[r2SCAN meta-GGA] Ca4Bi4O8IBr3 [Cm], -1% isotropic strain within the (010) plane: maximum first-shell bond length around calcium = 2.332 Å, (010) out-of-plane strain = 0.440 %
[SevenNet-l3i5 (machine-learned potential)] NaAlSiTe4 [I-4]: minimum optical phonon frequency ω_min at the Γ point (imaginary modes negative) = 31.12 cm-1
[DFT (PBEsol)] B2PAs [P3m1], -1.2% biaxial strain in the (0001) plane (remark: without LO-TO splitting): maximum zone-center phonon frequency (no LO-TO splitting) = 772 cm-1
[r2SCAN meta-GGA] titanium germanide (Ti3Ge) [Pm-3n]: ΔE_f = -0.4 eV atom⁻¹
[DFT-LDA] Cu2InSn [Pmmn], started as P21/m: density of electronic states g(E) within roughly 0.2 eV on either side of the Fermi level = 0.347 states/eV per atom
[BEEF-vdW] RhCo2 [Fd-3m]: ΔE_f = 0.0 eV atom⁻¹
[DFT (PBE)] HfZr3Co2 intermetallic [Fd-3m]: lattice constant a = 12.12 Å
[rVV10] Fe2MnNi [Fm-3m]: density of electronic states g(E) within roughly 0.2 eV on either side of the Fermi level = 2.010 states/eV per atom, average Fermi velocity = 1.474 10⁵ m/s, spin polarization P close to the Fermi level = -23.28 %, maximum local spin moment = 2.401 μB
[PET-OMat-S (machine-learned potential)] FeCo5Li2 intermetallic [I4/mmm], uniaxial strain ε = -0.8% along [100]: volume per atom = 11 Å^3/atom
[vdW-DF2] PAt3 [R-3] (remark: doubtful: it relaxed to a cell whose proportions differ from the given one's by over 8%): stiffness matrix element C13 = 4.07 GPa, stiffness matrix element C33 = 10.35 GPa, stiffness matrix element C44 = 3.07 GPa, isotropic Poisson ratio (VRH) = 0.284
[DFT (PBEsol)] monoclinic YNbO4, -1.5% isotropic strain within the (010) plane: theoretical direct band gap = 3.748 eV [experiment: unstrained YNbO4 (monoclinic fergusonite, C2/c): band gap 4.56 eV (powder, 300 K, diffuse reflectance)]
[DFT (PBEsol)] titanium niobium carbide (Ti5NbC3) [P31m]: minimum optical phonon frequency ω_min at the Γ point (imaginary modes negative) = 206.0 cm-1
[r2SCAN meta-GGA] Zr5TaSi4 [P4/m]: ΔE_f = -0.9 eV atom⁻¹
[SCAN] ZrRuIr2 intermetallic [P4/mmm]: volume per atom = 15 Å^3/atom
[r2SCAN meta-GGA] WPt7 [Fm-3m] (remark: without LO-TO splitting): maximum zone-center phonon frequency (no LO-TO splitting) = 193 cm-1
[HSE06 hybrid DFT] Pb5HgSeTe5 [P3m1]: theoretical density = 8.164 g/cm3, ⟨d_NN⟩ = 3.071 Å, lattice constant a = 4.530 Å, length of lattice vector c = 22.36 Å, ⟨d⟩ from the Hg site to its 6 NNs = 3.069 Å